Computed values

1. CuGeAsS [R3m]: Boltzmann equation in the hybrid HSE06 share of the lattice thermal conductivity that is tunnelling between modes at 300 K by the Boltzmann equation in HSE06 0.75 %, ratio of the best direction's lattice thermal conductivity to the worst's at 300 K by the Boltzmann equation in HSE06 1.39, lattice thermal conductivity in its worst direction at 300 K by the Boltzmann equation in HSE06 9.37 W/(m K), mean width of the phonons, as a share of their frequency, at 300 K by the Boltzmann equation in HSE06 1.42 %, mean lattice thermal conductivity in HSE06 at 300 K 11.78 W/(m K)
2. TmCu3S3 [R-3]: Boltzmann equation in the hybrid HSE06 share of the lattice thermal conductivity that is tunnelling between modes at 300 K by the Boltzmann equation in HSE06 18.00 %, ratio of the lattice thermal conductivity in HSE06 at 300 K in the best direction to that in the worst 1.04, lattice thermal conductivity in HSE06 at 300 K in the worst direction 1.31 W/(m K), mean width of the phonons, as a share of their frequency, in HSE06 at 300 K 4.6 %, mean lattice thermal conductivity at 300 K by the Boltzmann equation in HSE06 1.35 W/(m K)
3. chalcopyrite copper thiogallate: Boltzmann equation in the hybrid HSE06 share of the lattice thermal conductivity that is tunnelling between modes at 300 K by the Boltzmann equation in HSE06 2.00 %, ratio of the best direction's lattice thermal conductivity to the worst's at 300 K by the Boltzmann equation in HSE06 1.13, lattice thermal conductivity in its worst direction at 300 K by the Boltzmann equation in HSE06 8.99 W/(m K), mean width of the phonons, as a share of their frequency, at 300 K by the Boltzmann equation in HSE06 3.30 %, mean lattice thermal conductivity in HSE06 at 300 K 9.39 W/(m K) [observed: thermal conductivity = 9.3 W/(m K) (295 K)]
4. wolframite-type scandium orthoniobate [P2/c]: Boltzmann equation in the hybrid HSE06 share of the lattice thermal conductivity that is tunnelling between modes at 300 K by the Boltzmann equation in HSE06 5.98 %, ratio of the best direction's lattice thermal conductivity to the worst's at 300 K by the Boltzmann equation in HSE06 1.84, lattice thermal conductivity in its worst direction at 300 K by the Boltzmann equation in HSE06 5.90 W/(m K), mean width of the phonons, as a share of their frequency, at 300 K by the Boltzmann equation in HSE06 1.85 %, mean lattice thermal conductivity at 300 K by the Boltzmann equation in HSE06 8.51 W/(m K), mean lattice thermal conductivity in HSE06 at 300 K in grains of 20 nm 4.3 W/(m K)
5. MgZnS2 [P-4m2]: Boltzmann equation in the hybrid HSE06 share of the lattice thermal conductivity that is tunnelling between modes at 300 K by the Boltzmann equation in HSE06 0.53 %, ratio of the best direction's lattice thermal conductivity to the worst's at 300 K by the Boltzmann equation in HSE06 1.25, lattice thermal conductivity in its worst direction at 300 K by the Boltzmann equation in HSE06 14.93 W/(m K), mean width of the phonons, as a share of their frequency, at 300 K by the Boltzmann equation in HSE06 0.94 %, mean lattice thermal conductivity in HSE06 at 300 K 17.4 W/(m K)
6. CuHg2AlS4 [I-4]: Boltzmann equation in the hybrid HSE06 share of the lattice thermal conductivity that is tunnelling between modes at 300 K by the Boltzmann equation in HSE06 8.50 %, ratio of the best direction's lattice thermal conductivity to the worst's at 300 K by the Boltzmann equation in HSE06 1.11, lattice thermal conductivity in its worst direction at 300 K by the Boltzmann equation in HSE06 1.26 W/(m K), mean width of the phonons, as a share of their frequency, at 300 K by the Boltzmann equation in HSE06 4.52 %, mean lattice thermal conductivity in HSE06 at 300 K 1.35 W/(m K)
7. La4O4S3 [Amm2]: Boltzmann equation in the hybrid HSE06 share of the lattice thermal conductivity that is tunnelling between modes at 300 K by the Boltzmann equation in HSE06 3.90 %, ratio of the best direction's lattice thermal conductivity to the worst's at 300 K by the Boltzmann equation in HSE06 2.16, lattice thermal conductivity in HSE06 at 300 K in the worst direction 3.38 W/(m K), mean width of the phonons, as a share of their frequency, at 300 K by the Boltzmann equation in HSE06 1.85 %, mean lattice thermal conductivity at 300 K by the Boltzmann equation in HSE06 5.52 W/(m K)
8. RbCu2VS4 [Ama2]: Boltzmann equation in the hybrid HSE06 share of the lattice thermal conductivity that is tunnelling between modes at 300 K by the Boltzmann equation in HSE06 25.99 %, ratio of the best direction's lattice thermal conductivity to the worst's at 300 K by the Boltzmann equation in HSE06 3.61, lattice thermal conductivity in its worst direction at 300 K by the Boltzmann equation in HSE06 0.21 W/(m K), mean width of the phonons, as a share of their frequency, at 300 K by the Boltzmann equation in HSE06 6.28 %, mean lattice thermal conductivity in HSE06 at 300 K 0.458 W/(m K)
9. BaNi2F6 [P-31m]: Boltzmann equation in the hybrid HSE06 share of the lattice thermal conductivity that is tunnelling between modes at 300 K by the Boltzmann equation in HSE06 7.27 %, mean width of the phonons, as a share of their frequency, at 300 K by the Boltzmann equation in HSE06 2.78 %
10. Ti2V4O9 [P-3c1]: Boltzmann equation in the hybrid HSE06 share of the lattice thermal conductivity that is tunnelling between modes at 300 K by the Boltzmann equation in HSE06 5.20 %, mean width of the phonons, as a share of their frequency, at 300 K by the Boltzmann equation in HSE06 1.20 %
11. Ca3Al2P4 [C2/c]: Boltzmann equation in the hybrid HSE06 share of the lattice thermal conductivity that is tunnelling between modes at 300 K by the Boltzmann equation in HSE06 13.12 %, ratio of the best direction's lattice thermal conductivity to the worst's at 300 K by the Boltzmann equation in HSE06 1.44, lattice thermal conductivity in HSE06 at 300 K in the worst direction 2.01 W/(m K), mean width of the phonons, as a share of their frequency, at 300 K by the Boltzmann equation in HSE06 1.94 %, mean lattice thermal conductivity at 300 K by the Boltzmann equation in HSE06 2.53 W/(m K)
12. Li2InAlTe4 [I-4]: Boltzmann equation in the hybrid HSE06 share of the lattice thermal conductivity that is tunnelling between modes at 300 K by the Boltzmann equation in HSE06 1.01 %, ratio of the best direction's lattice thermal conductivity to the worst's at 300 K by the Boltzmann equation in HSE06 1.40, lattice thermal conductivity in its worst direction at 300 K by the Boltzmann equation in HSE06 4.64 W/(m K), mean width of the phonons, as a share of their frequency, at 300 K by the Boltzmann equation in HSE06 1.28 %, mean lattice thermal conductivity in HSE06 at 300 K 5.25 W/(m K)